Computed values

Formula & Space group & System & Theory & Remark & Result & observed \\
\hline
monoclinic K2NaGaP2 & C2/c & - & HSE06@PBE & - & calculated widest gap near the Fermi level 2.015 eV; calculated gap between filled and empty levels 2.015 eV & - \\
tetragonal BeZnO2 & I-42d & bismuth-for-zinc substitution (Bi_Zn), 1-in-8 replacement & PBEsol & - & calculated widest gap near the Fermi level 1.699 eV; calculated gap between filled and empty levels 0.000 eV & - \\
trigonal TiSnS4 & P-3m1 & with -0.8% equibiaxial strain applied parallel to (0001) & PBE+D3(BJ) & - & calculated widest gap near the Fermi level 0.279 eV; calculated gap between filled and empty levels 0.279 eV & - \\
trigonal Ge2Si & P3m1 & neutral oxygen at an interstitial site (O_i), 36-atom supercell & HSE06 & - & calculated widest gap near the Fermi level 0.440 eV; calculated gap between filled and empty levels 0.440 eV & - \\
WS2 & - & neutral S vacancy in a sheet, under +1.2% of biaxial strain in its plane, 36-atom cell & PBEsol & - & calculated widest gap near the Fermi level 1.252 eV; calculated gap between filled and empty levels 1.252 eV & - \\
Sr4Se3S & Pm-3m & - & PBE & - & calculated widest gap near the Fermi level 2.292 eV; calculated gap between filled and empty levels 2.292 eV & - \\
triclinic Ga10AlInP10As2 & P1 & selenium-for-phosphorus substitution (Se_P) (site 9 of 10), 1-in-10 replacement & SCAN & - & calculated widest gap near the Fermi level 0.400 eV; calculated gap between filled and empty levels 0.000 eV & - \\
rhombohedral BNT (NaBiTi2O6) & R3 & niobium-for-titanium substitution (Nb_Ti) (6-fold site), 25% Nb substitution & PBE & - & calculated widest gap near the Fermi level 2.432 eV; calculated gap between filled and empty levels 0.000 eV & undoped NaBiTi2O6 (alloy, R3c): band gap = 3.26 eV (diffuse reflectance) \\
triclinic silicon(IV) oxide (SiO2) & P1 & neutral missing oxygen atom (v_O) (site 2 of 8), 24-atom supercell & HSE06@PBE & - & calculated widest gap near the Fermi level 6.344 eV; calculated gap between filled and empty levels 6.344 eV & undoped SiO2 (phase not stated): band gap = 9.0 eV (300 K) \\
tetragonal InYAl2N4 & P-42m & carbon-for-nitrogen substitution (C_N), 25% C substitution & mBJ & doubtful & calculated widest gap near the Fermi level 1.696 eV & - \\
2H-aluminium nitride & - & - & PBE & - & calculated widest gap near the Fermi level 4.195 eV; calculated gap between filled and empty levels 4.195 eV & band gap = 5.9 eV \\
trigonal Ga8Te3Se3S2 & P3m1 & - & PBE0@PBE & - & calculated widest gap near the Fermi level 1.371 eV; calculated gap between filled and empty levels 1.371 eV & - \\
CuPt-ordered GaAlAs2 & R3m & neutral As vacancy (next to 3 Al and 1 Ga), 28-atom cell & LDA & - & calculated widest gap near the Fermi level 0.581 eV; calculated gap between filled and empty levels 0.000 eV & - \\
trigonal CaZn5O6 & P3m1 & - & PBEsol & - & calculated widest gap near the Fermi level 0.827 eV; calculated gap between filled and empty levels 0.827 eV & - \\
trigonal ZrSnS4 & P-3m1 & arsenic-for-sulfur substitution (As_S) (site 2 of 4), 1-in-24 replacement & optB88-vdW & doubtful: the moment doesn't fit the electron count, so bands are partly filled on this k-mesh & calculated widest gap near the Fermi level 0.354 eV; calculated gap between filled and empty levels 0.000 eV & - \\
cubic Cd3ZnTe4 & P-43m & arsenic-for-tellurium substitution (As_Te), 1-in-16 replacement & PBE & - & calculated widest gap near the Fermi level 0.658 eV; calculated gap between filled and empty levels 0.000 eV & - \\
trigonal GaAl5P3As3 & P3m1 & - & PBEsol+D3(BJ) & - & calculated widest gap near the Fermi level 1.042 eV; calculated gap between filled and empty levels 1.042 eV & - \\
In3AlO6 & R3 & - & r2SCAN & - & calculated widest gap near the Fermi level 2.160 eV; calculated gap between filled and empty levels 2.160 eV & - \\
monoclinic GeSi2N4 & Pm & carbon-for-nitrogen substitution (C_N) (site 4 of 8), 12.5% C substitution & PBE & - & calculated widest gap near the Fermi level 2.363 eV; calculated gap between filled and empty levels 0.143 eV & - \\
tetragonal BaTiO3 & P4mm & - & revPBE & - & calculated widest gap near the Fermi level 1.769 eV; calculated gap between filled and empty levels 1.769 eV & band gap = 3.3 eV (tetragonal) \\
hexagonal MoSeTe & P63mc & with +1% equibiaxial strain applied parallel to (0001) & LDA & - & calculated widest gap near the Fermi level 0.523 eV; calculated gap between filled and empty levels 0.523 eV & - \\
trigonal Ga4Se3S & P3m1 & neutral interstitial gallium (Ga_i), 32-atom supercell & LDA & - & calculated widest gap near the Fermi level 0.669 eV; calculated gap between filled and empty levels 0.000 eV & - \\
monoclinic MgZn3O4 & Pm & - & PBE & - & calculated widest gap near the Fermi level 1.287 eV; calculated gap between filled and empty levels 1.287 eV & Mg0.25Zn0.75O (alloy, wurtzite, P63mc): band gap = 3.8 eV (film, 300 K, optical absorption) \\
Hf3GeO8 & P-43m & neutral Hf vacancy, 24-atom cell & HSE06 & - & calculated widest gap near the Fermi level 3.932 eV; calculated gap between filled and empty levels 1.078 eV; net spin moment of the cell 4 μB; largest spin moment on one atom 0.667 μB & - \\
CdZn5Te6 & P1 & neutral Te vacancy (site 1 of 6), 24-atom cell & PBEsol & - & calculated widest gap near the Fermi level 1.114 eV; calculated gap between filled and empty levels 1.114 eV & - \\
rhombohedral MgZnO2 & R-3m & neutral missing oxygen atom (v_O) (next to 6 Mg), 32-atom supercell & r2SCAN & - & calculated widest gap near the Fermi level 1.037 eV; calculated gap between filled and empty levels 0.750 eV & Mg0.5Zn0.5O (alloy): band gap = 4.5 eV (film) \\
orthorhombic InGa2AlP4 & Amm2 & neutral indium antisite on the aluminum site (In_Al), 32-atom supercell & HSE06 & - & calculated widest gap near the Fermi level 2.014 eV; calculated gap between filled and empty levels 2.014 eV & - \\
tetragonal niobium(IV) oxide (NbO2) & I41/a & - & r2SCAN+rVV10 & - & calculated widest gap near the Fermi level 1.765 eV; calculated gap between filled and empty levels 0.432 eV & NbO2 (distorted rutile (low-temperature tetragonal), I41/a): band gap = 0.57 eV (film, 20 nm, FTIR reflectance and transmittance) \\
hexagonal trisodium antimonide & - & - & HSE06@PBE & - & calculated widest gap near the Fermi level 1.001 eV; calculated gap between filled and empty levels 1.001 eV & band gap = 1.1 eV (hexagonal, n-type photocathode) \\
TiSiO4 & Cmmm & neutral O vacancy (next to 2 Si and 1 Ti), 24-atom cell & HSE06 & - & calculated widest gap near the Fermi level 2.375 eV; calculated gap between filled and empty levels 0.931 eV & - \\
hexagonal YSeH & P-6m2 & bismuth-for-selenium substitution (Bi_Se), 1-in-8 replacement & PBEsol & doubtful: the moment doesn't fit the electron count, so bands are partly filled on this k-mesh & calculated widest gap near the Fermi level 1.335 eV; calculated gap between filled and empty levels 0.000 eV & - \\
orthorhombic NaLaZr2O6 & Imm2 & - & r2SCAN & - & calculated widest gap near the Fermi level 4.277 eV; calculated gap between filled and empty levels 4.277 eV & - \\